Compound & Space group & Case & Functional & Remark & Result & measured \\
\hline
K$_3$NaC$_4$N$_4$ & #42 & - & DFT (LDA) & doubtful: it includes the strain energy of another functional's geometry & energy of mixing from NaCN and KCN in the Pmmn structure 9.316 meV/atom & - \\
Ba2LaSbO6 & Fm-3m & - & DFT-HSE06 & - & calculated band gap 5.9 eV & - \\
matlockite-type BaHCl & - & - & DFT-PBEsol & - & mean electronic relative permittivity 3.806; long-wavelength refractive index (mean over directions) 1.951; birefringence (extraordinary less ordinary index) -0.014 & - \\
HfZr$_3$Ru$_4$Sb$_4$ & #215 & - & DFT-PBEsol & - & energy of formation -0.6 eV per atom & - \\
Ta2Ni3Rh & R-3m & - & DFT-HSE06 & - & volume 13 Å³ per atom & - \\
BaPt$_2$As & #122 & -1% [110] uniaxial strain & OFR2 & - & volume 27 Å³ per atom & - \\
TiFeCo$_3$Au & #160 & - & DFT-PBEsol & doubtful & bulk modulus 194 GPa & - \\
SrTiO$_3$ & #11 & - & DFT-PBEsol & without LO-TO splitting & top optical phonon 833 cm⁻¹ & SrTiO3 (cubic perovskite, Pm-3m): highest zone-centre phonon = 544 cm⁻¹ (single crystal, 300 K, infrared ellipsometry) \\